DFT results

1. clausthalite (PbSe): RPBE volume 30.9 Å³ per atom; vs experiment: volume 28.45 Å³/atom (120 K, diffraction)
2. beta-Mg2Si: PBEsol volume 21.1 Å³ per atom; vs experiment: volume 21.22 Å³/atom (diffraction)
3. PtAu (P4/mmm, no. 123): PET-OMAD-S (machine-learned potential) volume 15.9 Å³ per atom
4. CaZn2O3 (I4/mmm, no. 139): rigid-ion Morse (force field) volume 11.0 Å³ per atom
5. rorisite (CaFCl), -1.5% biaxial strain in the (001) plane: PET-OMat-S (machine-learned potential) volume 17.6 Å³ per atom; vs experiment: unstrained CaFCl (P4/nmm): volume 17.23 Å³/atom (diffraction)
6. Cd3STe2 (I-4m2, no. 119): PET-MAD-S 1.6+D3(BJ) (machine-learned potential) volume 31.1 Å³ per atom
7. CsCl-type RuSi (Pm-3m, no. 221): PBEsol volume 12.3 Å³ per atom
8. ordered Si0.5Sn0.5 (R-3m, no. 166): PBE volume 27.7 Å³ per atom
9. WTaCuAl5 (P4/mmm, no. 123): MACE-MPA-0 (machine-learned potential) volume 14.8 Å³ per atom
10. CsTiBr3 (P63/mmc, no. 194): LDA volume 28.3 Å³ per atom; vs experiment: volume 32.27 Å³/atom (diffraction)
11. TiMo2 (I4/mmm, no. 139): PET-OMat-S (machine-learned potential) volume 15.8 Å³ per atom
12. ordered In0.5Ga0.5P (P4/mmm, no. 123): PBEsol volume 18.6 Å³ per atom
13. B1 TiC: LDA volume 9.7 Å³ per atom; vs experiment: volume 10.13 Å³/atom (diffraction)
14. 3C-SiC (F-43m, no. 216), at 2 GPa: PET-OMAD-S (machine-learned potential) volume 10.2 Å³ per atom; vs experiment: SiC (F-43m) at ambient pressure: volume 10.35 Å³/atom (diffraction)
15. Zn2STe (R3m), -0.5% uniaxial strain along [0001]: Stillinger-Weber (force field) volume 24.2 Å³ per atom
16. zinc blende AlAs (F-43m, no. 216), +1.6% uniaxial strain along [001]: revPBE volume 24.0 Å³ per atom; vs experiment: unstrained AlAs (F-43m): volume 22.67 Å³/atom (diffraction)